LDA gives orthorhombic CdCl2 (space group Pnnm, no. 58) a calculated band gap of 2.32 eV. As measured, CdCl2 (phase not stated) has a band gap of 6.7 eV (35 K, approximate, onset of interband transition above exciton peak, reflectance).
GGA-PBEsol predicts that Sr3TiMoO8 (space group R3m) has a crystallographic density D_x of 4.627 g/cm3, a ⟨d_NN⟩ of 1.928 Å, a lattice constant a of 5.746 Å, a unit cell dimension c of 20.13 Å and a mean bond length at the Sr site for 4-fold coordination of 2.515 Å.
GGA-PBEsol predicts that a sheet of SnGeSe2 (space group P21/m) (2 layers) has an ionization potential of 4.80 eV.
GGA-PBEsol gives a (100)-oriented surface of tetragonal Ag3Al (space group I4/mmm, no. 139) (d_slab = 4.0 Å) (remark: doubtful: the k-mesh, or the interpolation on it, may be too coarse) a WF of 4.47 eV.
GGA-PBE gives Ti4NbN5 (space group Immm) a lattice constant a of 3.027 Å, a unit-cell parameter b of 4.290 Å and a unit cell dimension c of 15.17 Å.
PET-OMat-S (machine-learned potential) predicts that a neutral vanadium vacancy in trigonal VSi2 (space group P3112, no. 151) (27-atom host supercell, Si-rich regime) has an energy of formation of 2.04 eV.
GGA-PBEsol predicts that a (001)-oriented surface of monoclinic Ni3Al4 (space group C2/m, no. 12) (d_slab = 13.6 Å) has a ⟨d_NN⟩ of 2.383 Å, a film thickness (nucleus to nucleus) of 11.96 Å and a minimum nearest-neighbour distance of 2.337 Å.
PBE+D3(BJ) gives Ag2AlInCl8 (space group P-1) an E_form of -1.08 eV per atom.
r²SCAN gives N substituting for O (site 2 of 4) in BaSrRu2O6 (space group Amm2) (1 in 18) a density of states within about 0.4 eV of the Fermi energy of 0.240 states/eV per atom, an electron spin polarization in an energy window around E_F of -58.12 % and a highest spin moment of any atom of 1.210 μB.
r²SCAN predicts that substitutional P on the N site in trigonal VZrCN (space group P3m1, no. 156) (25% P doping) has a density of states within about 0.4 eV of the Fermi energy of 0.584 states/eV per atom.
PET-MAD-S 1.6 (machine-learned potential) predicts that K (space group Im-3m) has a volume of 75.4 A^3/atom. In experiments on it, the volume is 72.23 Å³/atom (78 K, diffraction).
r²SCAN predicts that substitutional Pt on the Ni site (site 2 of 2) in tetragonal Fe3Ni2 (space group P4/mmm, no. 123) (25% Pt doping) (remark: doubtful: it relaxed to a cell whose proportions differ from the given one's by over 8%) has a density of states within about 0.4 eV of the Fermi energy of 0.698 states/eV per atom, an electron spin polarization in an energy window around E_F of -58.98 %, a net spin magnetization integrated over the cell of 20.18 μB and a highest spin moment of any atom of 3.102 μB.
PET-OMat-S (machine-learned potential) predicts that Heusler ZrCo2Sn has a volume of 15.6 A^3/atom. In experiments on it, the volume is 15.13 Å³/atom (diffraction).
GGA-PBE predicts that rhombohedral Hf2Ta3C5 (space group R-3m, no. 166) has a density of states within about 0.4 eV of the Fermi energy of 0.266 states/eV per atom.
PBE+D4 gives substitutional Cd on the Na site in tetragonal Na2HgO2 (space group I4/mmm, no. 139) (1/10 substitution) a calculated width of the largest electronic gap close to E_F of 1.113 eV and a calculated occupied-unoccupied gap of 0.000 eV.
r²SCAN gives a (110)-oriented surface of cubic AlN (space group F-43m, no. 216) (d_slab = 9.3 Å) an E_vac − E_CBM of 2.68 eV. In the lab, AlN (phase not stated) shows an electron affinity of 1.9 eV (clean surface, approximate).
HSE06@PBE gives the (100) surface of Ga4AlN5 (space group I-4) (3.5 Å film) a calculated direct gap E_g,dir of 1.705 eV. Measurements on Al0.2Ga0.8N (alloy, P63mc) find an optical gap of 3.88 eV (film, n-type, on sapphire, from transmission cut-off near 320 nm, nominal composition, optical transmission).
rev-vdW-DF2 gives a free-standing 2D crystal of hexagonal WS2 (space group P63/mmc, no. 194) (number of layers: 2) a hole eff. mass (directional harmonic avg.) of 0.875 m_e.
PW91 predicts that a (0001)-oriented surface of hcp Tc (space group P63/mmc, no. 194) (d_slab = 13.2 Å) has a density of states within about 0.2 eV of the Fermi energy of 0.815 states/eV per atom.
rigid-ion Morse (force field) gives a (001)-oriented surface of γ-LiAlO2 (d_slab = 6.3 Å) a surface energy σ of 1.98 J m⁻².
rev-vdW-DF2 gives tetragonal Fe2PBr (space group P4mm, no. 99) a net spin moment of 1.09 μ_B/atom.
r²SCAN predicts that substitutional Tl on the Mg site in cubic K2MgZnF6 (space group Fm-3m, no. 225) (25% Tl doping) has a net spin magnetization integrated over the cell of 1 μB and a highest spin moment of any atom of 0.199 μB.
vdW-DF-C09 predicts that a (110)-oriented surface of MgAgAs-type ScAuSn (d_slab = 6.8 Å) (remark: doubtful: it includes the strain energy of another functional's geometry) has a surface energy σ of 1.65 J m⁻².
LDA gives a free-standing 2D crystal of monoclinic HfSn2S5Se (space group Cm, no. 8) (thickness 1 layer) (remark: doubtful) an E_vac − E_CBM of 5.89 eV.
GGA-PBEsol predicts that a neutral N interstitial in Sc3In2N5 (space group C2/m) (30-atom cell, from the pure elements) has an energy of formation of 3.15 eV.
r2SCAN+D3(BJ) predicts that substitutional Cl on the S site (site 3 of 4) in a sheet of Mo3S4Se2 (1/12 substitution) has a net spin magnetization integrated over the cell of 1 μB and a highest spin moment of any atom of 0.566 μB.
PW91 gives a neutral K interstitial in tetragonal KAu4Sn2 (space group I4/mcm, no. 140) (28-atom supercell, referenced to the pure elements) (remark: doubtful: it includes the strain energy of another functional's geometry) an energy of formation of 0.35 eV.
GGA-PBE gives trigonal SnSi3C2Ge2 (space group P3m1, no. 156) a single-crystal elastic constant C33 of 243.4 GPa and a single-crystal elastic constant C44 of 55.51 GPa.
optB86b-vdW gives the (100) surface of LaCoSi (space group P4/nmm) (6.0 Å film) a calculated band gap of 0.00 eV.
GGA-PBE gives substitutional Zn on the Au site in tetragonal NaAuF4 (space group I4/mcm, no. 140) (1/4 substitution) a net spin magnetization integrated over the cell of 0.984 μB and a highest spin moment of any atom of 0.198 μB.
GGA-PBEsol gives B5P3As2 (space group Imm2) a G_VRH of 147.8 GPa, a VRH-averaged elastic modulus E of 338.3 GPa, a polycrystalline Poisson's ratio ν (Hill average) of 0.144 and an empirically predicted hardness H_V of 22.32 GPa.
PBE+D3(BJ) gives the (10-10) surface of wurtzite AlAs (space group P63mc) (7.0 Å film) an E_vac − E_CBM of 3.77 eV. Experiment gives AlAs (F-43m) an electron affinity of 3.5 eV (300 K).